{"formula": "HgY", "sg": "No. 166", "observed": "HgY (Pm-3m): volume = 24.92 Å³/atom (diffraction)", "xc": "WC", "volume [A^3/atom]": 27}
{"formula": "GaScY2N4", "sg": "No. 10", "xc": "PET-OMAD-S+D3(BJ) (machine-learned potential)", "volume [A^3/atom]": 12}
{"formula": "Zr2ZnMgO6", "sg": "No. 146", "xc": "DFT (PBEsol)", "volume [A^3/atom]": 12}
{"formula": "CuNaH2S2", "sg": "No. 49", "xc": "WC", "remark": "doubtful: it relaxed to a cell whose proportions differ from the given one's by over 8%", "volume [A^3/atom]": 16}
{"formula": "ZnSe", "sg": "Fm-3m", "observed": "ZnSe (F-43m): volume = 22.55 Å³/atom (diffraction)", "xc": "DFT (PBEsol)", "volume [A^3/atom]": 19}
{"formula": "PbCdZnO3", "sg": "No. 99", "case": "at 6 gigapascals", "xc": "DFT (LDA)", "volume [A^3/atom]": 13}
{"formula": "MgZnW2O8", "sg": "P2", "case": "at 8 GPa", "xc": "MACE-MPA-0 (machine-learned potential)", "volume [A^3/atom]": 11}
{"formula": "Zr2BaSrO6", "sg": "No. 38", "xc": "DFT (r2SCAN)", "volume [A^3/atom]": 15}
{"formula": "MgZn", "sg": "Fd-3m", "xc": "DFT (PBEsol)", "volume [A^3/atom]": 17}
{"formula": "InCuCoSb", "sg": "No. 31", "case": "biaxially strained by +1.2% in the (001) plane", "xc": "DFT (PBE)", "volume [A^3/atom]": 18}
{"formula": "Cu", "sg": "Fm-3m", "observed": "volume = 11.81 Å³/atom (diffraction)", "xc": "DFT (r2SCAN)", "volume [A^3/atom]": 11}
{"formula": "Ni9PdFeMn", "sg": "No. 38", "xc": "PET-OMat-S (machine-learned potential)", "volume [A^3/atom]": 11}
{"formula": "Sn5Ge5Si2", "sg": "No. 8", "xc": "GFN1-xTB (tight binding)", "volume [A^3/atom]": 27}
{"formula": "Zn2Hg2S3Se", "sg": "No. 156", "xc": "revPBE+D3(BJ)", "volume [A^3/atom]": 23}
{"formula": "Pt3Zn3Bi2", "sg": "Pmm2", "xc": "DFT (PBEsol)", "volume [A^3/atom]": 18}
{"formula": "InGaAlAs3", "sg": "P3m1", "xc": "DFT (PBE)", "volume [A^3/atom]": 26}
{"formula": "HgMoTa2", "sg": "No. 225", "xc": "PET-MAD-S 1.6 (machine-learned potential)", "volume [A^3/atom]": 18}
{"formula": "HfSc2O5", "sg": "No. 36", "case": "ε_[100] = -3.6%, uniaxial", "xc": "DFT (PBEsol)", "volume [A^3/atom]": 13}
{"formula": "RuO2", "sg": "No. 205", "observed": "RuO2 (P42/mnm): volume = 10.45 Å³/atom (diffraction)", "xc": "PET-OMat-S (machine-learned potential)", "volume [A^3/atom]": 10}
{"formula": "In5Cl9", "sg": "No. 167", "case": "biaxially strained by +2.4% in the (0001) plane", "observed": "unstrained In5Cl9 (R-3c): volume = 28.01 Å³/atom (diffraction)", "xc": "PET-OMAD-S (machine-learned potential)", "volume [A^3/atom]": 28}
{"formula": "t-VLaO4", "case": "biaxially strained by +1% in the (100) plane", "observed": "unstrained VLaO4 (P21/c): volume = 13.90 Å³/atom (293 K, diffraction)", "xc": "DFT (PBEsol)", "volume [A^3/atom]": 15}
{"formula": "Al6P5As", "sg": "No. 156", "xc": "PBE+D3", "volume [A^3/atom]": 21}
{"formula": "Sc2In", "sg": "P63/mmc", "xc": "WC", "volume [A^3/atom]": 22}
{"formula": "α-PbF2", "sg": "Pnma", "observed": "volume = 15.91 Å³/atom (diffraction)", "xc": "DFT (PBEsol)", "volume [A^3/atom]": 16}
{"formula": "Zn3Cd", "sg": "No. 25", "xc": "MACE-MPA-0 (machine-learned potential)", "volume [A^3/atom]": 17}
{"formula": "ReW3S4Se4", "sg": "No. 156", "case": "at 4 gigapascals", "xc": "PBE+D3(BJ)", "volume [A^3/atom]": 17}
{"formula": "AlScCl6", "sg": "R3", "xc": "PET-OMat-S+D3(BJ) (machine-learned potential)", "volume [A^3/atom]": 24}
{"formula": "Sn2TiS3Se3", "sg": "No. 156", "case": "biaxially strained by +0.8% in the (0001) plane", "xc": "PET-OMat-S+D3(BJ) (machine-learned potential)", "volume [A^3/atom]": 23}
{"formula": "ZrHfPbBaO6", "sg": "No. 47", "case": "ε_[010] = +1%, uniaxial", "xc": "MACE-MPA-0+D3(BJ) (machine-learned potential)", "volume [A^3/atom]": 15}
{"formula": "CuCoV2Sc2", "sg": "No. 123", "xc": "DFT (PBEsol)", "volume [A^3/atom]": 15}
{"formula": "BiMn2P2", "sg": "No. 194", "xc": "rev-vdW-DF2", "volume [A^3/atom]": 17}
{"formula": "Ni2PdPtGe4", "sg": "No. 6", "xc": "DFT (PBE)", "volume [A^3/atom]": 15}